Computed values

We ran HSE12 on SnMnTl2Cl6(11-20) surface (R-3, rhombohedral) (14.8 Å thick layer) (remark: not the ground state) and found that its calculated VBM–CBM gap is 3.80 eV. When the Cu(Ru) defect in Ru2SrP2 (I4/mmm, tetragonal) (1 out of 10) is calculated with r2SCAN meta-GGA, the substitutional energy is 1.52 eV. When MnScGe(100) surface (P4/nmm, tetragonal) (9.5 Å thick layer) is calculated with HSE03 (remark: doubtful: it includes the strain energy of another functional's geometry), the surface formation energy is 1.67 J/m^2. When Ag3PS4 (Pmn21, orthorhombic) is calculated with DD-RSH-CAM, the calculated largest energy gap near the Fermi level is 2.636 eV and the calculated HOMO-LUMO gap is 2.636 eV. In the lab, it shows a band gap of 2.43 eV (powder, diffuse reflectance). When Cd3MgB8 (P6/mmm, hexagonal) is calculated with LAK, the calculated VBM–CBM gap is 0.00 eV. We ran DFT (PBEsol) on the V(Ta)^× defect in Ta3Mg5N8 (R-3m, rhombohedral) (32-atom cell, chemical potentials of the pure elements) and found that its formation enthalpy is 9.00 eV. When CuRh3Ti2(10-10) surface (P-3m1, trigonal) (7.4 Å thick layer) is calculated with rev-vdW-DF2, the density of states N(E) averaged over approximately EF ± 0.2 eV is 0.805 states/eV per atom. When LaCN2F (P21/m, monoclinic) is calculated with rev-vdW-DF2, the calculated lowest direct bandgap is 3.260 eV. We ran r2SCAN meta-GGA on the Ag(Pd) defect (site 1 of 2) in D022 Pd3Nb (1 out of 27) and found that its substitutional energy is 0.99 eV. When CuCo2Hf3 (P4/mmm, tetragonal) is calculated with DFT (PBEsol), the bulk modulus B0 is 165 GPa. We ran DFT (PBEsol) on the Na(Ca) defect in Al4AuPd3Ca2 (P-4m2, tetragonal) (1 out of 8) and found that its density of states N(E) averaged over approximately EF ± 0.4 eV is 0.477 states/eV per atom. We ran DFT (PBEsol) on Au2Ba8P(100) surface (C2/m, monoclinic) (13.2 Å thick layer) (remark: doubtful: the cells may differ in a second way, such as a distortion that only some of them made, so their differences needn't come from the stated change) and found that its surface formation energy is 0.26 J/m^2. We ran HISS on Ge substituting for P in H2MnPCO6 (C2/m) (1 in 4) and found that its calculated largest energy gap near the Fermi level is 3.835 eV, its calculated HOMO-LUMO gap is 0.000 eV, its net spin magnetization integrated over the cell is 19 μ_B and its maximum local spin moment is 4.489 μ_B. We ran r2SCAN meta-GGA on Sr2NH (R-3m) and found that its E_form is -0.77 eV/atom. We ran optB86b-vdW on BiMg8(101) surface (I4/mmm, tetragonal) (12.1 Å thick layer) and found that its workfunction is 3.64 eV. When Al2In4P2SbAs3 (Pm, monoclinic) is calculated with TPSSh, the lowest photon energy hν with α ≥ 10 μm⁻¹ is 2.388 eV, the power reflection coefficient at 589 nm is 32.33 %, the n at 589 nm is 3.619, the k (589 nm) is 0.243, the n at 193 nm is 1.415 and the k (193 nm) is 2.590.